DFT results

| crystal | symmetry | case | experiment | method | remark | result |
|---|---|---|---|---|---|---|
| yttrium monoaluminate (YAlO3) | Pnma, no. 62 | - | formation enthalpy -1813.4 kJ/mol, or -3.7589 eV/atom (perovskite, 298 K) | HSE | - | formation energy -3.47 eV/atom |
| KBOC (K3B6O10Cl) | R3m, no. 160 | on the r2SCAN structure | - | LC-ωPBE | - | theoretical band gap E_g 12.56 eV |
| Be2SiO4 | R-3 | - | C33 391 GPa (phenacite, single crystal, 298 K), C44 91.4 GPa | RPBE | - | stiffness matrix element C33 352 GPa; stiffness matrix element C44 84.3 GPa; stiffness matrix element C66 87.9 GPa |
| Ruddlesden-Popper distrontium titanate | I4/mmm, no. 139 | - | a = 3.884, c = 12.6 Å (K2MgF4 type) | revPBE+D3 | - | a 3.890 Å; unit-cell parameter c 12.576 Å |
| potassium tetrathioantimonate (K3SbS4) | Cmc21, no. 36 | - | volume 29.12 Å³/atom (diffraction) | AM05 | - | average volume per atom 30.0 Å3/atom |
| pyrite FeS2 | Pa-3 | - | volume 13.24 Å³/atom (diffraction) | optB88-vdW | - | average volume per atom 13.3 Å3/atom |
| pyrite-type osmium(IV) sulfide | Pa-3, no. 205 | - | - | r2SCAN+D4 | - | theoretical lowest direct bandgap 0.44 eV |
| Bi2Mo3O12 | P21/c | - | - | GGA-PBEsol | - | a 7.697 Å; unit-cell parameter c 11.887 Å; crystallographic angle β 114.57 ° |
| cubic perovskite CsCaCl3 | Pm-3m | - | - | rVV10 | - | average volume per atom 31.2 Å3/atom |
| Mo | Im-3m | - | shear modulus 125 GPa (bcc, polycrystal), Young's modulus 320 GPa (bcc), Poisson's ratio 0.3 (bcc, polycrystal, from sound speeds), C11 460 GPa (single crystal, 293 K, ultrasonic), C12 176 GPa (bcc) | HSE06+D3 | - | isotropic modulus of rigidity 160 GPa; E_iso 410 GPa; isotropic Poisson ratio ν 0.282; stiffness matrix element C11 588 GPa; stiffness matrix element C12 176 GPa; stiffness matrix element C13 176 GPa |
| RbCuZrS3 | Cmcm, no. 63 | - | a = 3.76 Å (single crystal, 293 K, single-crystal X-ray diffraction, on the paper's own axes) | PBE+D3 | - | a 3.722 Å; unit-cell parameter b 14.515 Å; unit-cell parameter c 9.726 Å |
| potassium iodide (KI) | Fm-3m, no. 225 | on the r2SCAN+rVV10 structure | refractive index 1.6581 (cubic, at 656 nm) | GGA-PBEsol | on the structure from r²SCAN+rVV10, of the electrons alone, at long wavelengths | index of refraction (n) 1.72; optical anisotropy Δn 0.000 |
| caesium bismuth bromide perovskite | - | - | a = 7.972, c = 9.867 Å (X-ray diffraction) | r2SCAN+rVV10 | - | a 7.896 Å; unit-cell parameter c 9.798 Å |
| cobalt monoboride (CoB) | Pnma, no. 62 | - | volume 7.86 Å³/atom (diffraction) | GGA-PBEsol | - | average volume per atom 7.5 Å3/atom |
| marcasite ruthenium diphosphide | - | - | optical gap 1.0 eV (298 K, approximate, sintered sample, diffuse reflectance) | AM05 | - | theoretical band gap E_g 0.45 eV |
| CrS | C2/c | - | - | vdW-DF2 | in its own antiferromagnetic order | magnetization M 0.00 μB/atom |
| CsErZnTe3 | Cmcm, no. 63 | - | band gap 2.12 eV (approximate value) | HSEsol | 4f levels left out | theoretical band gap E_g 2.01 eV |
| barium disilicate (BaSi2O5) | Pnma, no. 62 | - | formation enthalpy -585.5 kcal/mol, or -3.174 eV/atom (298 K) | B3LYP | - | formation energy -3.18 eV/atom |
| sperrylite (platinum diarsenide) | - | on the r2SCAN structure | bulk modulus 224 GPa (cubic pyrite, powder, synchrotron X-ray diffraction in diamond anvil cell) | RPA | - | bulk modulus B 163 GPa |
| calcium dicarbide (CaC2) | I4/mmm, no. 139 | - | formation enthalpy -59.8 kJ/mol (C11, 298 K) | B3LYP | - | formation energy -0.23 eV/atom |
| Re2C | P63/mmc, no. 194 | - | - | r²SCAN | - | energy of cohesion 7.65 eV/atom |
| hexagonal Laves phase ScOs2 | - | - | - | vdW-DF-cx | - | formation energy -0.36 eV/atom |
| In(OH)3 | R-3 | on the r2SCAN structure | In(OH)3 (Im-3): band gap 5.17 eV | an optimally tuned hybrid with spin-orbit coupling | - | theoretical lowest direct bandgap 6.25 eV |
| EuCd2P2 | P-3m1 | - | - | r²SCAN | - | spin moment at the Eu site 6.82 μ_B |